DFT results

tetragonal Zr3Te2 in No. 139 | LDA | bulk modulus: 61 GPa
RbKTl2Te4 in I422 | r²SCAN+rVV10 | bulk modulus: 20 GPa
trigonal Ba3Ni17Ga10 in No. 164 | r²SCAN | bulk modulus: 107 GPa
tetragonal TiAl2Si in No. 139 | r²SCAN | bulk modulus: 125 GPa
orthorhombic Nb3WCrSiB2 in No. 42 | r²SCAN | bulk modulus: 259 GPa
orthorhombic MgPt3In5Te in No. 42 | PBEsol | bulk modulus: 98 GPa
ZnSi7AsP in R3m | r²SCAN+rVV10 | bulk modulus: 85 GPa
rhombohedral Ti2Te3 in No. 148 | r²SCAN+rVV10 | bulk modulus: 50 GPa
Co3Sn6RuTe6 in R-3 | r²SCAN | bulk modulus: 80 GPa
monoclinic Y2Zr2N3 in No. 12 | r²SCAN | bulk modulus: 158 GPa
orthorhombic Li3MgSiN3 in No. 61 | r²SCAN | bulk modulus: 86 GPa
monoclinic MoO(PO4) in No. 9 | r²SCAN+U | bulk modulus: 65 GPa
cubic Ba2ZrWO6 in No. 225 | r²SCAN | bulk modulus: 178 GPa
monoclinic GaTi2VO8 in No. 7 | r²SCAN+rVV10 | bulk modulus: 219 GPa
rhombohedral BaGeF6 in No. 166 | r²SCAN | bulk modulus: 60 GPa
tetragonal Zr2CuSi2PSe in No. 129 | r²SCAN+rVV10 | bulk modulus: 117 GPa
ZrTi2N3 in Fddd | r²SCAN | bulk modulus: 272 GPa
CuAlTe2 in P-4m2 | r²SCAN | bulk modulus: 57 GPa
rhombohedral LiMgTiSbO6 in No. 146 | r²SCAN | bulk modulus: 165 GPa
rhombohedral GdBO3 in No. 167 | r²SCAN | bulk modulus: 142 GPa; vs measured: GdBO3 (monoclinic pseudo-vaterite, C2/c): bulk modulus = 170 GPa (nanostructure, 300 K, synchrotron powder XRD in diamond anvil cell)
tetragonal Ba2Ir9Al9 in No. 129 | r²SCAN | bulk modulus: 66 GPa
trigonal SrMg2Br6 in No. 162 | r²SCAN | bulk modulus: 31 GPa
monoclinic Cs2ZnSnSe4 in No. 13 | r²SCAN+rVV10 | bulk modulus: 16 GPa
tetragonal Ti5Ag4 in No. 129 | r²SCAN | bulk modulus: 116 GPa
Y7Cu15ZnTaO32 in P1 | r²SCAN+U | bulk modulus: 179 GPa
monoclinic CsIn2Te4 in No. 12 | r²SCAN+rVV10 | bulk modulus: 17 GPa
orthorhombic Sc2Te2Se in No. 70 | r²SCAN | bulk modulus: 43 GPa
Sc2Ru3Ga in Cmmm | r²SCAN | bulk modulus: 170 GPa
orthorhombic RbSbO3 in No. 34 | r²SCAN+rVV10 | bulk modulus: 94 GPa
monoclinic InSb2Se3S3 in No. 8 | r²SCAN+rVV10 | bulk modulus: 32 GPa
La4Ir9B2 in P-3m1 | r²SCAN+rVV10 | bulk modulus: 202 GPa
cubic FeCoP in No. 216 | r²SCAN | bulk modulus: 190 GPa